Task: estimate the PBE result for MoCl3·H2O (P-1).
Answer: ΔEf -0.9 eV/atom

Task: estimate the r²SCAN result for scandium platinum germanide (ScPtGe) (F-43m).
Answer: net spin moment 0.0 μB/atom

Q: What does r²SCAN give for ThMn2Co3 intermetallic (P6/mmm)?
A: The largest atomic magnetic moment is 3.17 Bohr magnetons, the saturation magnetisation μ_0M_s is 1.33 T, the abs((N_↑ − N_↓)/(N_↑ + N_↓)) at EF is 66 % and the lowest energy among non-FM spin configurations, referenced to FM is 54 meV per magnetic atom.

Task: estimate the r²SCAN+D4 result for O2H4SeBr2 (P1).
Answer: E_compound − E_competing phases 64 meV atom⁻¹

Q: What does PBE give for NiCN2 (P63/mmc)?
A: The average volume per atom is 10 Å3/atom.
In the lab, it shows a volume of 9.98 Å³/atom (293 K, diffraction).

Q: What does r²SCAN give for Hf2N2Te (Fmm2)?
A: The average volume per atom is 18 Å3/atom.

Task: estimate the r²SCAN result for A15 Mo3Al.
Answer: net spin moment 0.0 μB/atom

Q: What does r²SCAN give for potassium manganese oxide (KMnO2) (C2/m)?
A: The net spin moment is 1.0 μB/atom.

Q: What does r²SCAN+U give for LiV2F6 (P42/mnm)?
A: The average volume per atom is 11 Å3/atom.

Q: What does r²SCAN give for BeCN2 (I-42d)?
A: The modulus of rigidity is 55 GPa and the modulus of elasticity is 143 GPa.

Q: What does PBE give for lithium beryllium boride (LiBeB) (P2_1/m)?
A: The ρ is 1.42 g cm⁻³, the E_compound − E_competing phases is -13 meV atom⁻¹, the E_coh is 3.99 eV/atom and the D(EF) is 0.11 per eV per atom.

Task: estimate the PBEsol+U+V result for barium rhenium oxide (BaReO3) (Pm-3m) (element: Re).
Answer: mean linear-response U 4.17 eV, metal–ligand Hubbard ⟨V⟩ (LR) 1.19 eV and d character of the VBM (PBEsol+U+V) 43 %

Q: What does r²SCAN give for Li2MoReAl2 intermetallic (P4/nmm)?
A: The modulus of rigidity is 46 GPa and the modulus of elasticity is 107 GPa.

Q: What does r²SCAN give for scandium osmium boride (ScOsB2) (Pnma)?
A: The ρ is 9.47 g cm⁻³, the E_compound − E_competing phases is -22 meV atom⁻¹, the E_coh is 6.87 eV/atom and the D(EF) is 0.31 per eV per atom.

Q: What does r²SCAN give for Na4SrSI4 (P4/nmm)?
A: The average volume per atom is 32 Å3/atom.

Q: What does PBE give for Mg3Ir5B2 (P4/mbm)?
A: The average volume per atom is 13 Å3/atom.

Q: What does PBEsol, quasi-harmonic to first order give for ordered LiBr0.75Cl0.25 (I-42m)?
A: The αL (directional mean, 300 K, PBEsol) is 21.6 ppm/°C, the Grüneisen γ (PBEsol, 300 K) is 0.85 and the PBEsol thermal pressure coefficient at 300 K is 1.34 MPa/K.

Q: What does PBE give for sulvanite-type Cu3VSe4?
A: The ρ is 5.16 g cm⁻³, the E_compound − E_competing phases is -142 meV atom⁻¹ and the E_coh is 3.80 eV/atom.

Task: estimate the r²SCAN+rVV10 result for FeCN2 (P6_3/mmc).
Answer: net spin moment 0.0 μB/atom

Q: What does PBE give for rubidium magnesium beryllium fluoride (Rb2MgBeF6) (Fm-3m)?
A: The ρ is 4.18 g cm⁻³, the E_compound − E_competing phases is 223 meV atom⁻¹ and the E_coh is 4.35 eV/atom.

Task: estimate the r²SCAN result for Be5Al intermetallic (F-43m).
Answer: ρ 2.16 g cm⁻³, E_compound − E_competing phases 85 meV atom⁻¹, E_coh 3.68 eV/atom and D(EF) 0.19 per eV per atom

Q: What does PBEsol+DMFT at 600 K, paramagnetic give for NiRhO4 (P2/m) (double counting: following, kelvin: 600)?
A: The DMFT bandgap Eg in the PM phase is 0.0 eV, the m*/m_band (DMFT) is 1.7, the γ per formula unit (DMFT) is 21.2 mJ/(mol K²), the largest long-lived local moment along one axis in paramagnetic DMFT is 0.5 Bohr magnetons and the maximum root-mean-square z component of the instantaneous local moment in DMFT is 1.48 Bohr magnetons.

Q: What does r²SCAN+rVV10 give for potassium indium zirconium oxide (KInZr2O6) (R-3)?
A: The ΔEf is -2.9 eV/atom.

Task: estimate the PBE result for LaHO (Pnma).
Answer: ΔEf -2.2 eV/atom